Computed values

Cs8Cd7In8CrF48 (P1) by r²SCAN -> energy of formation -2.80 eV per atom
ordered Hf0.2Ti0.8Te2 (P-3m1) by r²SCAN+rVV10 -> energy of formation -0.85 eV per atom
HfZr2N4 (Cmcm) by r²SCAN -> theoretical least direct gap 0.48 eV
iron monoaluminide (FeAl) (Pm-3m), non-spin-polarized by r²SCAN -> density 5.99 g/cm³, cohesive energy 4.20 eV/atom, states at Fermi level 1.362 per eV per atom [measured: FeAl (Pm-3m): density 5.6 g/cm³]
Ti3B3N (010) surface (Cmcm) by RPBE -> adsorption energy of O by RPBE -1.867 eV
ruthenium ditelluride (RuTe2) (Pa-3) by HSE -> theoretical band gap 0.72 eV [measured: band gap 0.39 eV (single crystal, optical absorption)]
ZrTaN (01-12) surface (P3m1) by r²SCAN -> surface energy 2.50 J/m²
lithium niobite (LiNbO2) by r²SCAN -> density 5.75 g/cm³, energy above competing phases -116 meV/atom, cohesive energy 6.03 eV/atom
cesium chlorochromate (CsCrO3Cl) (P2_1/c) by r²SCAN+rVV10 -> net moment 0.00 μB per atom
ordered ZnSiSb0.5P1.5 (C2) by HSE06 with spin-orbit coupling -> theoretical band gap 1.51 eV
ordered CdSe0.75S0.25 (Pmn2_1) by r²SCAN+rVV10 -> density 5.42 g/cm³, energy above competing phases 2 meV/atom, cohesive energy 2.80 eV/atom
Ni7PtSi8 (P-1) by GGA-PBEsol -> shear modulus 86 GPa, Young's modulus 225 GPa